{"formula": "cubic Zn-Rh-In compound ZnRh2In", "sg": "Fm-3m", "xc": "LDA", "theoretical bandgap energy [eV]": 0.00}
{"formula": "rhombohedral Al4As3In3P4", "sg": "R3m", "xc": "rMS-RPBEl", "theoretical Eg^dir [eV]": 1.048}
{"formula": "orthorhombic Ta-Mn-V-Pt compound Ta2MnVPt4", "sg": "Cmmm", "xc": "OFR2", "remark": "doubtful: it includes the strain energy of another functional's geometry", "ΔE_mix vs. I4/mmm TaMnPt2 and I4/mmm TaVPt2 [meV per atom]": 11.79}
{"formula": "rhombohedral MgTiN2 (magnesium titanium nitride)", "sg": "R-3m", "case": "(0001) plane strained biaxially by +3%", "xc": "PET-OMAD-S (machine-learned potential)", "average volume per atom [Å^3/atom]": 10.2}
{"formula": "tetragonal H2Mg2Te", "sg": "I4/mmm", "xc": "PBEsol", "theoretical bandgap energy [eV]": 0.00}
{"formula": "InGaPSb", "sg": "P3m1", "xc": "PBEsol", "lowest optical phonon frequency at Γ (imaginary shown as negative) [cm^-1]": 34.49}
{"formula": "Ca3AlO", "sg": "Pm-3m", "xc": "LAK", "average volume per atom [Å^3/atom]": 22.7}
{"formula": "tetragonal Mg-Cd-Pt-In compound MgCdPt2In2", "sg": "P-4m2", "case": "(001) plane strained biaxially by +2%", "xc": "r²SCAN", "remark": "without LO-TO splitting", "ω_max(Γ) [cm^-1]": 249}
{"formula": "HfZr2GeC4", "sg": "P3m1", "xc": "PET-OMAD-S (machine-learned potential)", "remark": "without LO-TO splitting", "ω_max(Γ) [cm^-1]": 664}
{"formula": "InAl3Se4", "sg": "P63mc", "case": "at 4.5 GPa", "xc": "HSE06+D3(BJ)", "theoretical bandgap energy [eV]": 1.23}
{"formula": "Al4P2AsSb", "sg": "P3m1", "xc": "M06-2X", "theoretical Eg^dir [eV]": 3.147}
{"formula": "MgIn2HfO6", "sg": "R3", "case": "-3% uniaxial strain along [11-20]", "xc": "HSE06", "lowest optical phonon frequency at Γ (imaginary shown as negative) [cm^-1]": 123.5}
{"formula": "hexagonal Hf-Ti-Mn-Al compound Hf2TiMnAl3", "sg": "P6mm", "case": "under uniaxial strain of +1% in the [11-20] direction", "xc": "MACE-MPA-0 (machine-learned potential)", "strain-induced change in total energy [meV per atom]": 0.811, "tension-positive uniaxial stress [GPa]": 1.512}
{"formula": "Fe2Pd5Pt", "sg": "I4/mmm", "xc": "PBEsol", "net magnetization [μ_B/atom]": 1.07}
{"formula": "tetragonal Mn-Pd-Pt compound MnPd2Pt", "sg": "P4/mmm", "xc": "MACE-MPA-0 (machine-learned potential)", "bulk modulus [GPa]": 166}
{"formula": "rhombohedral lanthanum(III) telluride (La2Te3)", "sg": "R-3c", "xc": "PET-MAD-S 1.6 (machine-learned potential)", "bulk modulus [GPa]": 42}
{"formula": "cubic Ni-In compound NiIn2", "sg": "Fm-3m", "xc": "LDA (VWN)", "mean density of states in a window of roughly ±0.2 eV centred on EF [states/eV per atom]": 0.445, "mean Fermi velocity ⟨vF⟩ [10⁵ m/s]": 9.638}
{"formula": "MnCoTe", "sg": "F-43m", "xc": "PBEsol+DMFT", "theoretical bandgap energy [eV]": 0.00}
{"formula": "tetragonal TiVGe (titanium vanadium germanide)", "sg": "P4/nmm", "xc": "r²SCAN", "unit cell dimension a [Å]": 3.569, "c lattice constant [Å]": 7.041, "density ρ [g/cm3]": 6.347, "average nearest-neighbor distance [Å]": 2.572, "shortest V–neighbor distance in the first coordination shell [Å]": 2.524, "d_max from V to its first coordination shell [Å]": 2.577}
{"formula": "orthorhombic ScGaAl2N4 (scandium gallium aluminum nitride)", "sg": "Cmmm", "case": "under uniaxial strain of -1.2% in the [100] direction", "xc": "r²SCAN", "strain-induced change in total energy [meV per atom]": 1.873, "tension-positive uniaxial stress [GPa]": -5.170}
{"formula": "hexagonal InNi3", "case": "(11-20) plane strained biaxially by +3%", "xc": "PBEsol", "net magnetization [μ_B/atom]": 0.13}
{"formula": "rhombohedral CaIn4Sb2 (calcium indium antimonide)", "sg": "R-3m", "xc": "HSE06", "average volume per atom [Å^3/atom]": 28.1}
{"formula": "CsAgPo", "sg": "P4/nmm", "case": "+2% biaxial strain in the (001) plane", "xc": "r²SCAN", "average volume per atom [Å^3/atom]": 39.4}
{"formula": "rhombohedral lithium niobite (LiNbO2)", "sg": "R3m", "xc": "PET-OMat-S (machine-learned potential)", "average volume per atom [Å^3/atom]": 10.0, "expt.": "LiNbO2 (P63/mmc): volume = 9.66 Å³/atom (diffraction)"}
{"formula": "tetragonal Rb2CrF4 (rubidium chromium fluoride)", "sg": "I4/mmm", "xc": "r²SCAN", "heat of formation [eV/atom]": -2.88}
{"formula": "B1 cadmium sulfide", "case": "under uniaxial strain of +0.5% in the [110] direction", "xc": "WC", "remark": "doubtful: the gap is so narrow that the bands may be crossed or inverted", "theoretical Eg^dir [eV]": 1.533, "expt.": "unstrained CdS (P63mc): band gap = 2.4 eV (bulk)"}
{"formula": "tetragonal Mo-Ir-Rh compound Mo2IrRh", "sg": "P4/mmm", "xc": "PBEsol", "mean density of states in a window of roughly ±0.4 eV centred on EF [states/eV per atom]": 0.622, "highest zone-center phonon frequency of the computed cell [cm^-1]": 225.8, "ΔE_mix vs. P4/mmm MoIr and P4/mmm MoRh [meV per atom]": -5.147}
{"formula": "tetragonal RbGaF4 (rubidium gallium fluoride)", "sg": "P4/mmm", "xc": "HSE06", "theoretical bandgap energy [eV]": 7.72}
{"formula": "CaCuTeF", "sg": "P4/nmm", "xc": "r²SCANh", "theoretical Eg^dir [eV]": 2.884}
{"formula": "orthorhombic Cs2CdTe2 (cesium cadmium telluride)", "sg": "Ibam", "xc": "PBEsol", "heat of formation [eV/atom]": -0.90}
{"formula": "orthorhombic Cl2HNa", "sg": "Pnnm", "xc": "PBEsol", "mean clamped-ion dielectric constant": 2.542, "long-wavelength index of refraction (isotropic average)": 1.594}
{"formula": "tetragonal Mg5SSe4", "sg": "I4/mmm", "case": "(001) plane strained biaxially by -0.75%", "xc": "r²SCAN", "unit cell dimension a [Å]": 3.807, "c lattice constant [Å]": 27.21, "density ρ [g/cm3]": 3.953, "average nearest-neighbor distance [Å]": 2.663, "shortest Se–neighbor distance in the first coordination shell [Å]": 2.678, "d_max from Se to its first coordination shell [Å]": 2.801}